Calculated properties

Q: What does hybrid DFT (HSE06) give for Y2MgGeO6 (P21/c)?
A: The theoretical least direct gap is 6.72 eV.

Q: What does hybrid DFT (HSE06) give for Ba11Ta4V4O31 (R-3m)?
A: The theoretical least direct gap is 4.56 eV.

Q: What does hybrid DFT (HSE06) give for LiMo3NS5 (Cm)?
A: The theoretical least direct gap is 1.28 eV.

Task: estimate the hybrid DFT (HSE06) result for Li3LuSb2 (P-3m1).
Answer: theoretical least direct gap 1.45 eV

Task: estimate the r2SCAN+rVV10 result for Tl2Cu2SiSe4 (Ibam).
Answer: theoretical least direct gap 0.94 eV

Task: estimate the hybrid DFT (HSE06) result for LiTlO2 (I41/amd).
Answer: theoretical least direct gap 2.61 eV, theoretical band gap with spin-orbit coupling 1.18 eV, density 8.48 g/cm³ and energy above competing phases 48 meV/atom

Q: What does r2SCAN+U give for FeTiF6 (P-1)?
A: The theoretical least direct gap is 1.57 eV.

Q: What does r2SCAN+rVV10 give for AlHSe (C2/c)?
A: The theoretical least direct gap is 2.34 eV.

Task: estimate the r2SCAN+rVV10 result for Ca2Pb3O8 (R-3m).
Answer: theoretical least direct gap 1.53 eV

Q: What does HSEsol give for K3CuS2 (Ibam)?
A: The theoretical least direct gap is 3.03 eV, the density is 2.26 g/cm³ and the energy above competing phases is 78 meV/atom.

Q: What does hybrid DFT (HSE06) give for LaCrSe3 (Pnma)?
A: The theoretical least direct gap is 0.60 eV.

Q: What does r2SCAN+rVV10 give for Cu2F5 (C2/c)?
A: The theoretical least direct gap is 0.35 eV.

Task: estimate the DFT-PBE result for Mg2Ti3Ta2O13 (Pm) (no spin).
Answer: theoretical least direct gap 1.80 eV

Q: What does r2SCAN+rVV10 give for LiGaI3 (C2/m)?
A: The theoretical least direct gap is 2.71 eV.

Q: What does hybrid DFT (HSE06) give for PtSe2Br6 (P-1)?
A: The theoretical least direct gap is 1.90 eV.

Q: What does r2SCANh give for BPS4 (boron thiophosphate) (P-4n2)?
A: The theoretical least direct gap is 3.24 eV, the density is 2.34 g/cm³ and the energy above competing phases is 34 meV/atom.
In the lab, BPS4 (alloy, Ibam) shows a band gap of 3.3 eV (UV-vis-NIR spectroscopy). In the lab, BPS4 (α, orthorhombic, I222) shows a density of 1.98 g/cm³ (experimental, not X-ray).

Q: What does hybrid DFT (HSE06) give for Au4I3Cl (Cmm2)?
A: The theoretical least direct gap is 2.21 eV.

Task: estimate the r2SCAN+U result for spinel magnesium cobaltite.
Answer: theoretical least direct gap 2.83 eV

Q: What does HSEsol give for K4InBr5 (I4/m)?
A: The theoretical least direct gap is 3.55 eV, the density is 3.18 g/cm³ and the energy above competing phases is 15 meV/atom.

Task: estimate the r2SCAN+D4 result for (SCl2)(POCl3) (P-1).
Answer: theoretical least direct gap 2.45 eV

Q: What does hybrid DFT (HSE06) give for BaGe2P2 (P42mc)?
A: The theoretical least direct gap is 1.35 eV.

Task: estimate the r2SCANh result for LuSBr (Cmcm).
Answer: theoretical least direct gap 4.01 eV, density 4.91 g/cm³ and energy above competing phases 6 meV/atom
Experiment gives LuSBr (FeOCl type, Pmmn) a density of 5.67 g/cm³ (X-ray density).

Task: estimate the r2SCAN+U result for NaNi2O4 (Imma).
Answer: theoretical least direct gap 0.65 eV

Q: What does r2SCAN+U give for GdAgTiO4 (Pnma)?
A: The theoretical least direct gap is 2.69 eV.

Task: estimate the PBE+U result for Pb2Fe2O5 (I-4m2).
Answer: theoretical least direct gap 2.28 eV

Task: estimate the hybrid DFT (HSE06) result for Bi2CdSe4 (Fd-3m).
Answer: theoretical least direct gap 1.81 eV

Q: What does r2SCAN+rVV10 give for V2O5 (vanadium(V) oxide) (Cmcm)?
A: The theoretical least direct gap is 1.80 eV.
As measured, V2O5 (Pmmn) has a smallest direct gap of 2.3 eV (powder, diffuse reflectance).

Q: What does hybrid DFT (HSE06) give for TlBiTe2 (thallium bismuth telluride) (R-3m)?
A: The theoretical least direct gap is 0.76 eV.

Q: What does r2SCAN+U give for LiV2O5 (C2/m)?
A: The theoretical least direct gap is 1.00 eV.

Q: What does r2SCAN+U give for columbite titania?
A: The theoretical least direct gap is 3.19 eV.
Measurements on TiO2 (anatase, I41/amd) find a smallest direct gap of 3.5 eV.

Task: estimate the DFT (r2SCAN) result for Li2HgO2 (Pmm2).
Answer: theoretical least direct gap 2.48 eV

Task: estimate the DFT-PBE result for MnCl2 (manganese chloride) (P2/m).
Answer: theoretical least direct gap 1.98 eV